Computed values

| Compound | Symmetry | Case | Functional | Average volume per atom [Å^3/atom] | experiment |
|---|---|---|---|---|---|
| V2OBr2 | I4/mmm, #139 | - | r²SCAN+U | 21.4 | - |
| Hf2Zr3O10 | Imm2, #44 | - | DFT-r2SCAN | 11.1 | - |
| HgPt2I6 | Pc | - | r²SCAN+rVV10 | 36.2 | - |
| HgGeB2O6 | I2_12_12_1, #24 | - | DFT-PBE | 35.8 | - |
| InCr3S6 | R-3, #148 | - | DFT-r2SCAN | 19.5 | - |
| 6R-CaSi2 | - | - | r²SCAN+rVV10 | 21.7 | CaSi2 (P-3m1): volume = 22.25 Å³/atom (diffraction) |
| AgWF8 | P2_1, #4 | - | r²SCAN+U | 14.1 | - |
| AgInTe2 | Cmmm, #65 | - | r²SCAN+rVV10 | 35.4 | AgInTe2 (I-42d): volume = 33.02 Å³/atom (diffraction) |
| AcP | Fm-3m | - | DFT-PBE | 31.2 | - |
| cubic perovskite CsMgF3 | - | - | r²SCAN+rVV10 | 14.5 | - |
| Ni2ZnSn | Fm-3m, #225 | - | DFT-PBE | 13.9 | - |
| RbAg3O2 | Cccm, #66 | - | DFT-r2SCAN | 23.3 | - |
| Tl2Ag3InTe4 | Pmn21 | - | DFT-PBEsol | 28.7 | - |
| LaI5 | I4122 | - | DFT-r2SCAN | 52.6 | - |
| Cs3Zn4Sb5O18 | R32, #155 | - | r²SCAN+rVV10 | 17.3 | - |
| LiTlCl4 | P-42c, #112 | - | DFT-HSE06 | 31.1 | - |
| Cs3As5O9 | P31m, #157 | - | r²SCAN+rVV10 | 21.7 | volume = 21.95 Å³/atom (diffraction) |
| Hf3TeSe5 | Cm, #8 | - | r²SCAN+rVV10 | 27.1 | - |
| Fe8Si3O16 | Pm | - | r²SCAN+U | 10.3 | - |
| HBO2 | Cc, #9 | - | r²SCAN0 | 6.8 | HBO2 (P21/c): volume = 8.88 Å³/atom (diffraction) |
| DyRhBe | P6_3/mmc, #194 | - | DFT-PBE | 17.6 | - |
| Mg(OH)2·H2O | Cm, #8 | - | vdW-DF-cx | 8.0 | - |
| Np4Se7S3 | Pm, #6 | - | DFT-r2SCAN | 22.5 | - |
| Na2Pb2O3 | I2_13, #199 | - | DFT-r2SCAN | 17.3 | - |
| HfSeS | P3m1 | - | r²SCAN+D4 | 24.2 | - |
| Cr7Mo2N10 | P2/m | - | DFT-r2SCAN | 9.4 | - |
| Fe2Ga2S5 | P63/mmc | - | r²SCAN+rVV10 | 18.9 | - |
| OH2I2Cl | C2/m | no spin | r²SCAN+D4 | 25.8 | - |
| SrCuIO6 | P2/m, #10 | - | DFT-r2SCAN | 13.8 | - |
| Zr2NbRu | P4/mmm, #123 | - | DFT-r2SCAN | 18.9 | - |
| Hf7Ir3 | P6_3mc, #186 | - | DFT-r2SCAN | 20.6 | - |
| NaEuPO4 | C2/m, #12 | - | DFT-r2SCAN | 13.2 | - |